First-principles data

Within r²SCAN+D3(BJ), tetradymite-type Sb2SeTe2 (-1% biaxial strain in the (11-20) plane) is found to have a cell volume per atom of 30.3 Å3/atom. In the lab, unstrained Sb2SeTe2 (R-3m) shows a volume of 30.32 Å³/atom (302 K, diffraction).
chalcopyrite AgGaS2 in I-42d (+2% uniaxial strain along [100]) was studied in HSE06, where its cell volume per atom equals 21.8 Å3/atom. As measured, unstrained AgGaS2 (I-42d) has a volume of 21.15 Å³/atom (diffraction).
Within rev-vdW-DF2, Ta2SiSeTe in P3m1 is found to have a cell volume per atom of 21.7 Å3/atom.
PbSb2O6 in P-31m (-4.5% biaxial strain in the (0001) plane) was studied in LAK, where its cell volume per atom equals 14.4 Å3/atom. Measurements on unstrained PbSb2O6 (P-31m) find a volume of 14.54 Å³/atom (diffraction).
Within MACE-MPA-0 (machine-learned potential), NbCuNi in Pma2 is found to have a cell volume per atom of 13.5 Å3/atom.
Within HSE06, uranium trioxide in P212121 is found to have a cell volume per atom of 13.7 Å3/atom. In the lab, UO3 (Pm-3m) shows a volume of 18.06 Å³/atom (diffraction).
Co2HfSi2 in I4/mmm was studied in PBEsol, where its cell volume per atom equals 13.0 Å3/atom.
Within HSE06, magnesium metasilicate in P21/c (+1% biaxial strain in the (100) plane) is found to have a cell volume per atom of 10.7 Å3/atom. As measured, unstrained MgSiO3 (Pbca) has a volume of 10.41 Å³/atom (diffraction).
Within r²SCAN, Cr4Fe in I4/m is found to have a cell volume per atom of 11.3 Å3/atom.
Fe4Ti3Si in Im-3m was studied in mBEEF, where its cell volume per atom equals 11.9 Å3/atom.
Within MACE-MPA-0 (machine-learned potential), PtZnPb2O6 in R3 (R3 order with 68% unlike pairs) is found to have a cell volume per atom of 13.6 Å3/atom.
In7AlSb8 in Pmm2 was studied in r²SCAN (remark: doubtful: the cell's symmetry or starting geometry may have kept it from a lower structure), where its cell volume per atom equals 27.5 Å3/atom.
RbScGaF7 in Immm was studied in r²SCAN, where its cell volume per atom equals 13.5 Å3/atom.
Ba2SrO3 in C2/m (C2 order) was studied in rigid-ion Morse (force field), where its cell volume per atom equals 19.5 Å3/atom.
VNi6Si in P4/mmm (-0.8% uniaxial strain along [100]) was studied in MACE-MPA-0 (machine-learned potential), where its cell volume per atom equals 11.0 Å3/atom.
Mg2CdY3Cu3 in Amm2 (-0.75% biaxial strain in the (001) plane) was studied in r²SCAN, where its cell volume per atom equals 20.9 Å3/atom.
Within r²SCAN, CSi5 in C222 (+1.5% biaxial strain in the (010) plane) is found to have a cell volume per atom of 16.6 Å3/atom.
La2AsN in P4/mmm (-1.2% uniaxial strain along [110]) was studied in PBEsol, where its cell volume per atom equals 23.6 Å3/atom.
Within SevenNet-l3i5 (machine-learned potential), Na2TlNbO4 in I-42m is found to have a cell volume per atom of 17.7 Å3/atom.
MgZnSiAl2 in I4mm (+2% uniaxial strain along [110]) was studied in PBEsol, where its cell volume per atom equals 17.7 Å3/atom.
Within EAM (force field), Fe3Al in Fm-3m is found to have a cell volume per atom of 12.5 Å3/atom.
Pt7Pd in Fm-3m (+2.25% biaxial strain in the (001) plane) was studied in TM, where its cell volume per atom equals 15.2 Å3/atom.
ScRhIn5 in P4/mmm (+1% uniaxial strain along [100]) was studied in PET-MAD-S 1.6 (machine-learned potential), where its cell volume per atom equals 21.9 Å3/atom.
Mn7Ni in Pmmm was studied in PBEsol (remark: doubtful), where its cell volume per atom equals 10.5 Å3/atom.
C2MgN2Se2 in P21/c (at 4.5 GPa) was studied in HSE06+D3, where its cell volume per atom equals 16.4 Å3/atom.
IrPd7 in Fm-3m was studied in PBEsol, where its cell volume per atom equals 14.4 Å3/atom.
Within r²SCAN+rVV10, FeBr3 in R-3 (at 0.5 GPa) is found to have a cell volume per atom of 26.4 Å3/atom.
Within PBEsol, SbIn3S6 in P21/m is found to have a cell volume per atom of 22.7 Å3/atom.
Within vdW-DF3-opt2, TaV2Si6 in C222 (+3% biaxial strain in the (001) plane) is found to have a cell volume per atom of 14.1 Å3/atom.
Within HSE06, BaAsBS4 in C2/m is found to have a cell volume per atom of 26.0 Å3/atom.
Within r²SCAN, PdPt3Ga8 in Pm-3m is found to have a cell volume per atom of 17.4 Å3/atom.
Ag2Cu3 in I4/mmm was studied in PBEsol, where its cell volume per atom equals 13.5 Å3/atom.